At the r²SCAN level, PdRu in No. 187 (m/n superlattice, m = 1, n = 1) shows a theoretical bandgap of 0.00 eV.
At the mBEEF level, SrRhNiSb2 in No. 129 shows a theoretical bandgap of 0.00 eV.
According to HSE06, scheelite-type barium tungstate has a theoretical bandgap of 6.35 eV.
As measured, PtGe2 (Pnnm) has a band gap of 0 eV (metallic, no gap). At the HSE06 level, platinum digermanide (PtGe2) in No. 58 shows a theoretical bandgap of 0.00 eV.
At the HSE06 level, tantalum arsenide (TaAs) in No. 109 shows a theoretical bandgap of 0.00 eV.
According to PBEsol, BaSrAu2Si2 in No. 187 (m/n superlattice, m = 2, n = 2) has a theoretical bandgap of 0.00 eV.
At the HSE06 level, TaWRh4Ni2 in Amm2 (3 + 3 superlattice) shows a theoretical bandgap of 0.00 eV.
At the BLYP level, antiperovskite AlY3C shows a theoretical bandgap of 0.00 eV.
According to HSE12+SOC, Ba2AgIrS4 in No. 12 (m/n superlattice, m = 1, n = 1) (remark: doubtful) has a theoretical bandgap of 0.61 eV.
According to WC, VZnAlGa in No. 119 (m/n superlattice, m = 1, n = 1) has a theoretical bandgap of 0.00 eV.
At the HSE12s level, CsLuTe2 in No. 166 shows a theoretical bandgap of 2.01 eV.
According to HSE06, HfTi2AlN in No. 63 has a theoretical bandgap of 0.00 eV.
According to PBEsol, Th2CuAgP2O2 in No. 115 has a theoretical bandgap of 0.00 eV.
According to PBEsol, Ni4CuAgPb2 in Pmm2 (1 + 1 superlattice) has a theoretical bandgap of 0.00 eV.
At the vdW-DF-cx level, Cu4InSb in No. 216 shows a theoretical bandgap of 0.00 eV.
At the PBEsol+DMFT level, CaNiPdGeSi in Pma2 (2 + 2 superlattice) shows a theoretical bandgap of 0.00 eV.
At the HSEsol level, Ca2Al4SnGe in No. 65 shows a theoretical bandgap of 0.00 eV.
At the MS-PBEl level, Al2SnBi2 in I4/mmm shows a theoretical bandgap of 0.00 eV.
According to PBEsol, Hf2Ru2SiGe in No. 187 (m/n superlattice, m = 2, n = 2) has a theoretical bandgap of 0.00 eV.
When AgO (P21/c) is measured, the band gap is 1.1 eV (upper end of a quoted experimental range). According to TASK, silver(II) oxide (AgO) in No. 12 has a theoretical bandgap of 0.00 eV.
At the r²SCAN level, VCrB2 in No. 38 (m/n superlattice, m = 3, n = 3) shows a theoretical bandgap of 0.00 eV.
At the PBEsol level, PtNi3 in No. 194 shows a theoretical bandgap of 0.00 eV.
According to PBEsol+DMFT, Cs2NiRhS4 in No. 13 (m/n superlattice, m = 2, n = 2) has a theoretical bandgap of 0.00 eV.
At the LDA level, SiGeS2Se2 in No. 12 (m/n superlattice, m = 1, n = 1) shows a theoretical bandgap of 1.35 eV.
In experiments on SnAu (B8_1, P63/mmc), the band gap is 0 eV (a metal, no gap). At the HSE06 level, SnAu in No. 191 (m/n superlattice, m = 1, n = 1) shows a theoretical bandgap of 0.00 eV.
At the HISS level, Ba2Au2GaSn in No. 14 (m/n superlattice, m = 2, n = 2) shows a theoretical bandgap of 0.00 eV.
According to HISS, MgCdY6Al4 in No. 123 (m/n superlattice, m = 1, n = 1) has a theoretical bandgap of 0.00 eV.
According to HLE17, Sr2CaMgPb2 in No. 26 (m/n superlattice, m = 1, n = 1) has a theoretical bandgap of 0.18 eV.
According to PBEsol, NdReGe in No. 129 has a theoretical bandgap of 0.00 eV.
According to PBEsol+DMFT, Cr2CN in No. 12 (m/n superlattice, m = 2, n = 2) has a theoretical bandgap of 0.00 eV.
According to r²SCAN, ordered TiTa0.5Nb0.5 in No. 25 (m/n superlattice, m = 1, n = 1) has a theoretical bandgap of 0.00 eV.
At the HSE06 level, ordered V3Al0.5Ga0.5 in No. 200 (m/n superlattice, m = 1, n = 1) shows a theoretical bandgap of 0.00 eV.